DFT results

Formula & Space group & System & Method & Result & experimental value \\
\hline
ScAlO3 & R3c & +3% biaxial strain in the (0001) plane & rigid-ion Morse (force field) & cell volume per atom 10 Å^3/atom & unstrained ScAlO3 (Pnma): volume 9.30 Å³/atom (293 K, diffraction) \\
RuSnSr$_2$O$_6$ & No. 12 & - & PBEsol & mass density 6.447 g cm⁻³; average nearest-neighbour interatomic distance 2.091 Å; a-axis length 9.712 Å; lattice constant b 5.599 Å; lattice parameter c 5.702 Å; β angle of the conventional unit cell 125.3 deg & - \\
SnBiAg$_2$ & No. 187 & - & PBE & theoretical band gap E$_g$ 0.0 eV & - \\
WTaS$_2$Se$_2$ & - & freestanding sheet, uniaxial ΔL/L$_0$ = -1.6% along the in-plane direction orthogonal to a shortest lattice vector & PBEsol & a-axis length 3.308 Å; lattice constant b 5.612 Å; average nearest-neighbour interatomic distance 2.449 Å; z$_{max}$ − z$_{min}$ of the atomic positions 3.450 Å; shortest W–neighbor distance in the first coordination shell 2.385 Å; maximum first-shell bond length around tungsten 2.546 Å & - \\
InZr$_3$N$_4$ & No. 221 & - & LDA & cell volume per atom 12 Å^3/atom & - \\
cubic Laves phase Co$_2$Ti & - & - & PBE & total density of states (TDOS) at E$_F$ 1.438 states/eV per atom & - \\
VLuO$_3$ & No. 74 & - & r2SCAN+rVV10 & net magnetic moment μ 0.4 μB/atom & - \\
SnOsO & No. 31 & (001)-plane biaxial strain: -1.2% & r2SCAN & theoretical band gap E$_g$ 0.4 eV & - \\
AuScSi & No. 187 & - & r2SCAN & heat of formation -0.8 eV atom⁻¹ & - \\
orthorhombic AuTe2Cl & Cmcm, No. 63 & +0.5% axial strain in the [100] direction & PBE & strain energy per atom 0.178 meV/atom; applied uniaxial stress (σ > 0 for tension) 0.395 GPa & - \\
BiYTe$_3$ & No. 160 & (0001)-plane biaxial strain: +1.6% & PBE+D3(BJ) & cell volume per atom 34 Å^3/atom & - \\
BiSbSTe$_2$ & - & freestanding sheet & HSE03 & theoretical E$_g$ (direct) 1.654 eV & - \\